First-principles data

SbSiTe3(0001) (R-3) by r2SCAN+D4 => E_surf 0.12 J/m2
PtVO4 (I41md) by r2SCAN+U => theoretical band gap 0.86 eV
CuHg2GaS4 (I-4), (102) surface by r2SCAN+rVV10 => electron affinity at the semilocal level 5.27 eV, E_vac − E_VBM (semilocal DFT) 5.46 eV
Ba3Ga4O9 (P-1) by r²SCAN (remark: no self-trapped carrier was found) => electron self-trapping energy 0.00 eV
HfNiRh2 (P4/mmm) by r²SCAN => volume 14.3 A^3/atom
BaCuTe2 (P4/nmm), (111) surface by r²SCAN => E_surf 0.30 J/m2
HfZr4O(71-1) (C2/c) by r²SCAN => workfunction 3.34 eV
Fe2CoAl (Immm) by r²SCAN => volume 11.9 A^3/atom
La2WN3 (Immm), (001) surface by r²SCAN => E_surf 0.95 J/m2
YAgPb (P-62m) by r²SCAN => calculated density 9.09 g/cc, ΔE vs. competing phases 20 meV per atom, cohesive energy per atom 3.77 eV per atom, density of states at the Fermi level 0.13 per eV per atom
Ga3AlSb4 (I-42m) by r²SCAN => net magnetic moment μ 0.00 μ_B/atom
YPd2Si2 (I4/mmm), temperature: 1200 by PET-MAD, by classical dynamics => mean CLTE, 300 K to 1200 K (MD, universal potential) 14.4 ppm/°C
Ti5Si4 (P4_12_12), H_i by r²SCAN => binding energy of a single interstitial H atom 0.23 eV, V(host + one H atom) − V(host) 0.7 Å3, H-induced change in net cell magnetic moment (one atom added) 0.00 Bohr magnetons
Pd6S (P-31c) by r²SCAN => shear modulus of elasticity 32 GPa, Young's modulus of elasticity 89 GPa
half-Heusler MgCuSn(111) by r²SCAN => E_surf 0.98 J/m2
PrCuGa2(131) (Cmcm), slab: large by BEEF-vdW, on RPBE's structures => E_ads(H) from BEEF-vdW -0.31 eV, E_ads(S) from BEEF-vdW -2.25 eV, ΔE_H* − ΔE_S* from BEEF-vdW 1.93 eV
LuNi5 (P6/mmm) by r²SCAN => net magnetic moment μ 0.33 μ_B/atom
La2TlIn (P4/mmm), Vac_In (q = 0), In-rich limit by r²SCAN => formation enthalpy 1.76 eV
In3Te2Se2 (R-3m) by r2SCAN+rVV10 => volume 28.2 A^3/atom
MnP-type PtSi(011) by r²SCAN => E_surf 1.23 J/m2
WFe3Al2 (Cmmm) by r²SCAN => shear modulus of elasticity 141 GPa, Young's modulus of elasticity 335 GPa
Y2CoNi5 (R3m) by r²SCAN (remark: the magnetic order is undecided) => largest site-resolved magnetic moment 1.75 Bohr magnetons, magnetic polarization J 0.23 T, unsigned degree of spin polarisation at EF 45 %, energy of the lowest non-ferromagnetic order relative to the ferromagnetic state 4 meV per magnetic atom
TbNb2Al4(001) (I4/mmm) by r²SCAN => E_surf 1.92 J/m2
SnB2O3F2 (P31m) by HSE => theoretical band gap 5.80 eV; vs measured: band gap = 5.1 eV (powder, UV-vis reflectance)
Mn8FeNi9Al18 (C2/m) by r²SCAN => net magnetic moment μ 0.71 μ_B/atom
TiPdAu2 (Pmmn) by r²SCAN => largest site-resolved magnetic moment 0.37 Bohr magnetons, magnetic polarization J 0.00 T, unsigned degree of spin polarisation at EF 0.00 %, energy of the lowest non-ferromagnetic order relative to the ferromagnetic state -6 meV per magnetic atom
Ca2P6O17 (P2_1) by r2SCAN+rVV10 => shear modulus of elasticity 22 GPa, Young's modulus of elasticity 56 GPa
Cu4Si (I4/m) by r2SCAN, at 300 K with vibrations => equilibrium volume at 300 K (r2SCAN + phonons) 11.76 A^3/atom
Hg12Be3OSe15 (P1), NSP calculation by r2SCAN+rVV10 => volume 25.4 A^3/atom
Hf14ZrMoO32(10-2) (P1) by r²SCAN => E_surf 1.57 J/m2
SrZrTeO6(0001) (P312) by r²SCAN => electron affinity at the semilocal level 1.93 eV, E_vac − E_VBM (semilocal DFT) 5.39 eV
Ga3Ge (Fm-3m) by r²SCAN => net magnetic moment μ 0.00 μ_B/atom